Computed values

## V2Pd (P4/nmm), at 6 GPa
r²SCAN results
a-axis lattice constant: 2.943 Å
lattice constant c: 9.285 Å
mass density: 8.601 g/cm³
average nearest-neighbor distance ⟨d_NN⟩: 2.546 Å
min. Pd–1NN distance: 2.562 Å
distance from Pd to its farthest first-shell neighbor: 2.963 Å

## Ba2YAuO6 (Fm-3m)
r²SCAN results
a-axis lattice constant: 8.388 Å
mass density: 7.389 g/cm³
average nearest-neighbor distance ⟨d_NN⟩: 2.210 Å

## Ga3AlN3P (R3m), -1% biaxial strain in the (0001) plane
r²SCAN results
a-axis lattice constant: 6.598 Å
lattice constant c: 8.268 Å
mass density: 4.940 g/cm³
average nearest-neighbor distance ⟨d_NN⟩: 1.986 Å
min. Ga–1NN distance: 2.008 Å
distance from Ga to its farthest first-shell neighbor: 2.194 Å

## wurtzite BeO
PBEsol results
a-axis lattice constant: 2.696 Å
lattice constant c: 4.378 Å
mass density: 3.014 g/cm³
average nearest-neighbor distance ⟨d_NN⟩: 1.646 Å
mean separation ⟨d⟩ between oxygen and its 4 closest neighbors: 1.648 Å
experimental value: a = 2.7, c = 4.384 Å (hexagonal), density 3.02 g/cm³ (bromellite)

## Ba2AuAs (#225)
r²SCAN results
a-axis lattice constant: 7.978 Å
mass density: 7.150 g/cm³
average nearest-neighbor distance ⟨d_NN⟩: 3.454 Å
minimum pair distance r_min around Au sites: 3.454 Å

## LuYO4 (Cm)
PBEsol results
a-axis lattice constant: 6.753 Å
b: 3.631 Å
lattice constant c: 6.051 Å
mass density: 7.378 g/cm³
average nearest-neighbor distance ⟨d_NN⟩: 1.964 Å
lattice parameter β (conventional cell): 95.90 °

## BaCdOS (#186)
r²SCAN results
a-axis lattice constant: 4.215 Å
lattice constant c: 12.46 Å
mass density: 5.162 g/cm³
average nearest-neighbor distance ⟨d_NN⟩: 2.357 Å

## Ga4B2As3Sb3 (#156), biaxial ε_∥ = +1.5%, (0001) plane
r²SCAN results
a-axis lattice constant: 4.054 Å
lattice constant c: 19.59 Å
mass density: 5.305 g/cm³
average nearest-neighbor distance ⟨d_NN⟩: 2.377 Å
min. As–1NN distance: 2.062 Å
distance from As to its farthest first-shell neighbor: 2.437 Å

## LaNiCu2 (R3m)
r²SCAN results
a-axis lattice constant: 4.151 Å
lattice constant c: 14.43 Å
mass density: 7.515 g/cm³
average nearest-neighbor distance ⟨d_NN⟩: 2.533 Å

## B2 VRu (#221)
r²SCAN results
a-axis lattice constant: 2.986 Å
mass density: 9.479 g/cm³
average nearest-neighbor distance ⟨d_NN⟩: 2.586 Å
experimental value: a = 2.99 Å (diffraction)

## NaPtPS4 (#140)
r²SCAN results
a-axis lattice constant: 7.318 Å
lattice constant c: 12.45 Å
mass density: 3.760 g/cm³
average nearest-neighbor distance ⟨d_NN⟩: 2.249 Å
mean separation ⟨d⟩ between sulfur and its 2 closest neighbors: 2.196 Å

## GaBr2I (#2), at p = 8 GPa
HSE06+D3 results
a-axis lattice constant: 6.344 Å
b: 6.268 Å
lattice constant c: 7.053 Å
mass density: 5.690 g/cm³
average nearest-neighbor distance ⟨d_NN⟩: 2.330 Å
min. Ga–1NN distance: 2.252 Å

## Se2S (#5), biaxial ε_∥ = +1%, (010) plane
HSE06+D3 results
a-axis lattice constant: 7.886 Å
b: 4.712 Å
lattice constant c: 4.760 Å
mass density: 3.568 g/cm³
average nearest-neighbor distance ⟨d_NN⟩: 2.204 Å
min. Se–1NN distance: 2.204 Å

## NiCuTe (#216)
r²SCAN results
a-axis lattice constant: 5.826 Å
mass density: 8.393 g/cm³
average nearest-neighbor distance ⟨d_NN⟩: 2.523 Å

## Mg4Pt2GaSi (#187)
r²SCAN results
a-axis lattice constant: 4.316 Å
lattice constant c: 8.563 Å
mass density: 7.035 g/cm³
average nearest-neighbor distance ⟨d_NN⟩: 2.660 Å

## LaAg5 (#216)
r²SCAN results
a-axis lattice constant: 7.890 Å
mass density: 9.172 g/cm³
average nearest-neighbor distance ⟨d_NN⟩: 2.935 Å

## Hf4PtCu (P4/mmm)
r²SCAN results
a-axis lattice constant: 3.245 Å
lattice constant c: 10.81 Å
mass density: 14.19 g/cm³
average nearest-neighbor distance ⟨d_NN⟩: 2.851 Å

## TaTi3Si2Ge2 (Pmmm)
r²SCAN results
a-axis lattice constant: 3.635 Å
b: 4.558 Å
lattice constant c: 7.494 Å
mass density: 7.035 g/cm³
average nearest-neighbor distance ⟨d_NN⟩: 2.602 Å

## BaAuZnIn (R3m)
r²SCAN results
a-axis lattice constant: 4.598 Å
lattice constant c: 18.23 Å
mass density: 7.678 g/cm³
average nearest-neighbor distance ⟨d_NN⟩: 2.950 Å

## SrGa (#12)
r²SCAN results
a-axis lattice constant: 7.548 Å
b: 4.333 Å
lattice constant c: 8.718 Å
mass density: 3.817 g/cm³
average nearest-neighbor distance ⟨d_NN⟩: 2.926 Å
mean separation ⟨d⟩ between strontium and its 6 closest neighbors: 3.377 Å

## ZrMoCN (#174)
r²SCAN results
a-axis lattice constant: 5.345 Å
lattice constant c: 5.901 Å
mass density: 7.275 g/cm³
average nearest-neighbor distance ⟨d_NN⟩: 2.090 Å

## Ruddlesden-Popper Ba2ZrO4 (I4/mmm)
r²SCAN results
a-axis lattice constant: 4.197 Å
lattice constant c: 13.47 Å
mass density: 6.017 g/cm³
average nearest-neighbor distance ⟨d_NN⟩: 2.256 Å
distance from Ba to its farthest first-shell neighbor: 2.970 Å
experimental value: a = 4.205, c = 13.587 Å (diffraction)

## Ga6N2P3As (#156)
r²SCAN results
a-axis lattice constant: 3.664 Å
lattice constant c: 18.13 Å
mass density: 4.839 g/cm³
average nearest-neighbor distance ⟨d_NN⟩: 2.163 Å
min. N–1NN distance: 1.943 Å
distance from N to its farthest first-shell neighbor: 2.180 Å

## LaIrZn (#187), under uniaxial strain of +2.4% in the [1-100] direction
r²SCAN results
a-axis lattice constant: 4.384 Å
lattice constant c: 4.068 Å
mass density: 9.980 g/cm³
average nearest-neighbor distance ⟨d_NN⟩: 2.709 Å
min. Ir–1NN distance: 2.490 Å
distance from Ir to its farthest first-shell neighbor: 2.507 Å

## MnAlF5 (Immm), +0.8% biaxial strain in the (100) plane
HSE06 results
a-axis lattice constant: 3.586 Å
b: 6.356 Å
lattice constant c: 7.654 Å
mass density: 3.368 g/cm³
average nearest-neighbor distance ⟨d_NN⟩: 1.838 Å
min. F–1NN distance: 1.788 Å
experimental value: unstrained MnAlF5 (Ama2): density 3.52 g/cm³ (pycnometry)

## Sr2HfO4 (#55)
HSE06 results
a-axis lattice constant: 6.034 Å
b: 10.27 Å
lattice constant c: 3.351 Å
mass density: 6.680 g/cm³
average nearest-neighbor distance ⟨d_NN⟩: 2.208 Å
mean separation ⟨d⟩ between hafnium and its 6 closest neighbors: 2.128 Å

## Cu2Sn (#129)
r²SCAN results
a-axis lattice constant: 3.894 Å
lattice constant c: 6.203 Å
mass density: 8.678 g/cm³
average nearest-neighbor distance ⟨d_NN⟩: 2.573 Å

## HfTeSe (#12), at p = 6 GPa
r²SCAN+D3(BJ) results
a-axis lattice constant: 13.68 Å
b: 3.738 Å
lattice constant c: 6.466 Å
mass density: 8.662 g/cm³
average nearest-neighbor distance ⟨d_NN⟩: 2.692 Å
min. Te–1NN distance: 2.831 Å

## HgGa2S2Se2 (#5)
r²SCAN results
a-axis lattice constant: 7.962 Å
b: 10.53 Å
lattice constant c: 5.654 Å
mass density: 5.444 g/cm³
average nearest-neighbor distance ⟨d_NN⟩: 2.369 Å
lattice parameter β (conventional cell): 133.7 °

## TiPdGe (#189)
r²SCAN results
a-axis lattice constant: 6.593 Å
lattice constant c: 3.716 Å
mass density: 8.080 g/cm³
average nearest-neighbor distance ⟨d_NN⟩: 2.562 Å
mean separation ⟨d⟩ between palladium and its 4 closest neighbors: 2.502 Å
experimental value: a = 6.603, c = 3.7 Å (293 K, diffraction)

## Ca2InSbO6 (C2/m), -1.6% biaxial strain in the (100) plane
r²SCAN results
a-axis lattice constant: 9.706 Å
b: 5.558 Å
lattice constant c: 5.532 Å
mass density: 5.523 g/cm³
average nearest-neighbor distance ⟨d_NN⟩: 2.047 Å
min. O–1NN distance: 1.960 Å

## K2CdSnS4 (#5), under uniaxial strain of -0.8% in the [010] direction
r²SCAN results
a-axis lattice constant: 9.661 Å
b: 8.836 Å
lattice constant c: 7.208 Å
mass density: 3.177 g/cm³
average nearest-neighbor distance ⟨d_NN⟩: 2.611 Å
min. K–1NN distance: 3.042 Å
experimental value: unstrained K2CdSnS4 (monoclinic): density 3.209 g/cm³ (X-ray density)